Cd2STe (P4/mmm) was studied in CHGNet 0.3.0 (machine-learned potential), where its V/N equals 25.5 A^3/atom. Within PBEsol, B20 CoSi (P213) (on the lattice of CoGe) is found to have a longitudinal sound velocity vl (polycrystalline) of 5.950 km s⁻¹, a polycrystalline transverse sound velocity of 3.612 km s⁻¹ and an elastic Debye temperature θD of 520.2 K. As measured, unstrained CoSi (P213) has a Debye temperature of 625 K (single crystal, from elastic constants, from measured low-temperature elastic constants). Within GFN1-xTB (tight binding), TiO2(B) (+3.6% [001] uniaxial strain) is found to have an energy relative to the unstrained structure of 7.381 meV per atom and a uniaxial normal stress (compression negative) of 5.927 GPa. An atomically thin sheet of GeSnS2Se2 (isotropic in-plane strain of +2.4%) was studied in HSE06, where its calculated band gap equals 1.07 eV. TiPtTe4 (P2/m) was studied in PBE+D3(BJ), where its D_calc equals 8.192 g/cc, its average nearest-neighbor distance equals 2.723 Å, its cell length a equals 5.813 Å, its lattice constant b equals 3.915 Å, its unit-cell edge length c equals 6.711 Å and its angle β between the conventional lattice vectors a and c equals 90.47 °. Al4Sb3As (P-43m) was studied in PBE, where its frequency of the lowest Γ-point optical mode (negative values denote imaginary frequencies) equals 68.99 cm⁻¹. Within HSE06@PBE, zinc blende ZnS ((110)-plane biaxial strain: -0.75%) is found to have a calculated lowest direct bandgap of 3.408 eV. Measurements on unstrained ZnS (zincblende, F-43m) find a band gap of 3.66 eV (300 K, direct). Within GW (G0W0@PBEsol), rock salt MgS ((001)-plane biaxial strain: +1%) is found to have a calculated band gap of 4.10 eV. TaMoC2 (P4/mmm) (+1% [110] uniaxial strain) was studied in PBE, where its cell length a equals 3.141 Å, its unit-cell edge length c equals 4.418 Å, its D_calc equals 11.47 g/cc, its average nearest-neighbor distance equals 2.208 Å, its minimum first-shell distance around Ta equals 2.208 Å and its longest Ta bond length in the first coordination shell equals 2.234 Å. Ge2SiN4 (Fd-3m) was studied in WC, where its calculated band gap equals 1.64 eV. Mg14CuMnO16 (P4/mmm) ((001)-plane biaxial strain: -0.8%) was studied in PBEsol, where its cell length a equals 8.401 Å, its unit-cell edge length c equals 4.220 Å, its D_calc equals 3.985 g/cc, its average nearest-neighbor distance equals 2.070 Å, its minimum first-shell distance around Mn equals 2.081 Å and its longest Mn bond length in the first coordination shell equals 2.110 Å. NiAs-type MoN (P63/mmc) ((11-20)-plane biaxial strain: -1.5%) was studied in CHGNet 0.3.0 (machine-learned potential), where its energy relative to the unstrained structure equals 5.733 meV per atom and its average in-plane stress (tensile positive) equals -5.643 GPa. In2Ga2AlP5 (R3m) was studied in GFN1-xTB (tight binding), where its frequency of the lowest Γ-point optical mode (negative values denote imaginary frequencies) equals 37.14 cm⁻¹. Al3PAsSb (P3m1) was studied in PBE, where its calculated band gap equals 0.62 eV. Within PBEsol, PbZr3O4F6 (Fm-3m) is found to have a cell length a of 10.90 Å, a D_calc of 6.756 g/cc, an average nearest-neighbor distance of 2.179 Å, a minimum first-shell distance around Pb of 2.528 Å and a longest Pb bond length in the first coordination shell of 2.528 Å. Bi2Te2Se (R-3m) (-1.5% biaxial strain in the (0001) plane) was studied in LDA, where its frequency of the lowest Γ-point optical mode (negative values denote imaginary frequencies) equals 43.14 cm⁻¹. TaNb3S8 (P2/m) ((001)-plane biaxial strain: +1.5%) was studied in RPBE, where its D(E) averaged from about 0.4 eV below to about 0.4 eV above EF equals 0.567 states/eV per atom. Mn2FeNi (P4mm) (uniaxial ε_[100] = +4.5%, ε⊥ = 0) was studied in MEAM (force field), where its energy relative to the unstrained structure equals 16.02 meV per atom and its uniaxial normal stress (compression negative) equals 8.839 GPa. Within HSE06, ScCu2GaO4 (P-3m1) ((0001)-plane biaxial strain: -3%) is found to have a calculated lowest direct bandgap of 3.675 eV. PtNiCu2Al4 (Pmmm) was studied in PBEsol, where its frequency of the lowest Γ-point optical mode (negative values denote imaginary frequencies) equals 80.32 cm⁻¹. pyrite-type PtP2 (Pa-3) was studied in HSE06@PBE, where its calculated lowest direct bandgap equals 2.119 eV. Within PET-MAD-S 1.6 (machine-learned potential), Ca4Al6O13 (I-43m) (-2% biaxial strain in the (001) plane) is found to have a V/N of 14.5 A^3/atom. In experiments on unstrained Ca4Al6O13 (I-43m), the volume is 15.12 Å³/atom (diffraction). Within GFN1-xTB (tight binding), w-BN (P63mc) ((10-10)-plane biaxial strain: +0.5%) is found to have a V/N of 6.0 A^3/atom. Experiment gives unstrained BN (F-43m) a volume of 5.91 Å³/atom (diffraction). MnS (Cmc21) (in the MnSe lattice) was studied in r²SCAN0, where its magnetic moment equals 0.00 Bohr magnetons per atom. HfTiSi2 (Pmn21) ((001)-plane biaxial strain: -1.5%) was studied in PBE, where its longest Ti bond length in the first coordination shell equals 2.781 Å and its lattice strain perpendicular to the (001) planes equals 0.813 %. rock-salt HfC (Fm-3m) (+1% uniaxial strain along [001]) was studied in PBEsol, where its D(E) averaged from about 0.2 eV below to about 0.2 eV above EF equals 0.144 states/eV per atom, its energy relative to the unstrained structure equals 1.718 meV per atom and its uniaxial normal stress (compression negative) equals 4.871 GPa. Within LDA, BiFeO3 (R3c) (+2% biaxial strain in the (10-10) plane) is found to have a D(E) averaged from about 0.2 eV below to about 0.2 eV above EF of 0.659 states/eV per atom, a degree of spin polarisation around EF of -64.66 %, a maximum local spin moment of 2.200 μ_B, an energy relative to the unstrained structure of 4.941 meV per atom and an average in-plane stress (tensile positive) of 3.546 GPa. Measurements on BiFeO3 (R3c) find an ordered moment of 3.9 μB (for Fe, give or take 0.2, including the spin that spreads onto neighbouring oxygen, at 5 K, by inelastic neutron scattering, on a single crystal). V2GeO (Cmmm) was studied in PBEsol, where its longest Ge bond length in the first coordination shell equals 2.612 Å. ScB7N8 (Cm) was studied in PET-OMAD-S+D3(BJ) (machine-learned potential), where its bulk elastic modulus equals 154 GPa. Within SCAN, GeSiO4 (I41md) (on the lattice of SnSiO4) is found to have a conduction-band effective mass of 0.21 m0. Lu2O3 (R-3c) was studied in PBEsol, where its static k value equals 15.1. Measurements on Lu2O3 (Ia-3) find a static permittivity of 12.9 (polycrystal, 298 K). CuPtSb (F-43m) was studied in SevenNet-l3i5 (machine-learned potential) (remark: without LO-TO splitting), where its highest Γ-point phonon frequency equals 173 cm⁻¹.